Simulation summary

Q: What does Boltzmann equation in PET-MAD, on a structure that the potential relaxed and DFT didn't give for CsAgZnTe2 (P21/c) (temperature: 300)?
A: The relative coherence contribution to the lattice thermal conductivity at 300 K (BTE, machine-learned potential) is 37 %, the 4ph share of the total scattering rate of heat-carrying phonons at 300 K (phonon BTE with an ML potential) is 18 % and the phonon MFP at 50% of cumulative κL at 300 K from the Boltzmann transport equation with an MLIP is 15.9 nm.

Q: What does Boltzmann equation in PET-MAD, on a structure that the potential relaxed and DFT didn't give for tetragonal ZnLa2O2Te2 (P-4m2) (temperature: 300, grain: 20)?
A: The relative coherence contribution to the lattice thermal conductivity at 300 K (BTE, machine-learned potential) is 2 %, the 4ph share of the total scattering rate of heat-carrying phonons at 300 K (phonon BTE with an ML potential) is 8 %, the phonon MFP at 50% of cumulative κL at 300 K from the Boltzmann transport equation with an MLIP is 28.6 nm and the orientationally averaged lattice thermal conductivity κ_lat with grain-boundary scattering (d = 20 nm, T = 300 K, ML potential, BTE) is 2.07 W m-1 K-1.

Task: estimate the Boltzmann equation in PET-OMAD, on a structure that the potential relaxed and DFT didn't result for hexagonal NbSeCl (P6_3mc) (temperature: 300).
Answer: relative coherence contribution to the lattice thermal conductivity at 300 K (BTE, machine-learned potential) 0.0 %, 4ph share of the total scattering rate of heat-carrying phonons at 300 K (phonon BTE with an ML potential) 2 % and phonon MFP at 50% of cumulative κL at 300 K from the Boltzmann transport equation with an MLIP 105.7 nm

Q: What does Boltzmann equation in PET-MAD, on a structure that the potential relaxed and DFT didn't give for orthorhombic cesium sodium gold oxide CsNa2AuO2 (Pnnm) (temperature: 300)?
A: The relative coherence contribution to the lattice thermal conductivity at 300 K (BTE, machine-learned potential) is 10 %, the 4ph share of the total scattering rate of heat-carrying phonons at 300 K (phonon BTE with an ML potential) is 13 % and the phonon MFP at 50% of cumulative κL at 300 K from the Boltzmann transport equation with an MLIP is 10.2 nm.

Q: What does Boltzmann equation in PET-MAD, on a structure that the potential relaxed and DFT didn't give for orthorhombic GeRuTe (Pmn2_1) (temperature: 300)?
A: The relative coherence contribution to the lattice thermal conductivity at 300 K (BTE, machine-learned potential) is 0.0 %, the 4ph share of the total scattering rate of heat-carrying phonons at 300 K (phonon BTE with an ML potential) is 6 % and the phonon MFP at 50% of cumulative κL at 300 K from the Boltzmann transport equation with an MLIP is 53.8 nm.

Task: estimate the Boltzmann equation in PET-MAD, on a structure that the potential relaxed and DFT didn't result for trigonal lithium lutetium arsenide Li3LuAs2 (P-3m1) (temperature: 300).
Answer: relative coherence contribution to the lattice thermal conductivity at 300 K (BTE, machine-learned potential) 4 %, 4ph share of the total scattering rate of heat-carrying phonons at 300 K (phonon BTE with an ML potential) 11 % and phonon MFP at 50% of cumulative κL at 300 K from the Boltzmann transport equation with an MLIP 57.8 nm

Task: estimate the Boltzmann equation in PET-MAD, on a structure that the potential relaxed and DFT didn't result for AlTaO4 (I41md) (temperature: 300).
Answer: relative coherence contribution to the lattice thermal conductivity at 300 K (BTE, machine-learned potential) 5 %, 4ph share of the total scattering rate of heat-carrying phonons at 300 K (phonon BTE with an ML potential) 5 %, phonon MFP at 50% of cumulative κL at 300 K from the Boltzmann transport equation with an MLIP 25.9 nm, BTE-calculated a-axis lattice thermal conductivity κL at T = 300 K using a machine learning potential (MLP) 9.08 W m-1 K-1, phononic thermal conductivity κph parallel to the crystallographic b axis at 300 K from the BTE with a machine learning potential (MLP) 9.08 W m-1 K-1 and phonon thermal conductivity along the c axis at 300 K from the BTE with an ML potential 13.25 W m-1 K-1
In the lab, AlTaO4 (C2/m) shows a thermal conductivity of 3.9 W/(m K) (polycrystal, 94.5% dense, 298 K, laser flash with DSC heat capacity).

Q: What does Boltzmann equation in PET-OMAD, on a structure that the potential relaxed and DFT didn't give for monoclinic silver bismuth telluride AgBi5Te8 (C2/m) (temperature: 300)?
A: The relative coherence contribution to the lattice thermal conductivity at 300 K (BTE, machine-learned potential) is 42 %, the 4ph share of the total scattering rate of heat-carrying phonons at 300 K (phonon BTE with an ML potential) is 20 % and the phonon MFP at 50% of cumulative κL at 300 K from the Boltzmann transport equation with an MLIP is 5.4 nm.

Task: estimate the Boltzmann equation in PET-MAD, on a structure that the potential relaxed and DFT didn't result for orthorhombic Bi2GeO5 (Cmc2_1) (temperature: 300).
Answer: relative coherence contribution to the lattice thermal conductivity at 300 K (BTE, machine-learned potential) 26 %, 4ph share of the total scattering rate of heat-carrying phonons at 300 K (phonon BTE with an ML potential) 13 % and phonon MFP at 50% of cumulative κL at 300 K from the Boltzmann transport equation with an MLIP 6.3 nm

Task: estimate the Boltzmann equation in PET-MAD, on a structure that the potential relaxed and DFT didn't result for orthorhombic palladium platinum sulfide PdPtS2 (Pmmm) (temperature: 300).
Answer: relative coherence contribution to the lattice thermal conductivity at 300 K (BTE, machine-learned potential) 0.0 %, 4ph share of the total scattering rate of heat-carrying phonons at 300 K (phonon BTE with an ML potential) 8 % and phonon MFP at 50% of cumulative κL at 300 K from the Boltzmann transport equation with an MLIP 132.8 nm

Q: What does Boltzmann equation in PET-MAD, on a structure that the potential relaxed and DFT didn't give for trigonal lanthanum actinium oxide LaAcO3 (P-3m1) (temperature: 300)?
A: The relative coherence contribution to the lattice thermal conductivity at 300 K (BTE, machine-learned potential) is 9 %, the 4ph share of the total scattering rate of heat-carrying phonons at 300 K (phonon BTE with an ML potential) is 13 % and the phonon MFP at 50% of cumulative κL at 300 K from the Boltzmann transport equation with an MLIP is 10.6 nm.

Q: What does Boltzmann equation in PET-MAD, on a structure that the potential relaxed and DFT didn't give for rocksalt YN (Fm-3m) (temperature: 300)?
A: The relative coherence contribution to the lattice thermal conductivity at 300 K (BTE, machine-learned potential) is 1 %, the 4ph share of the total scattering rate of heat-carrying phonons at 300 K (phonon BTE with an ML potential) is 8 % and the phonon MFP at 50% of cumulative κL at 300 K from the Boltzmann transport equation with an MLIP is 35.7 nm.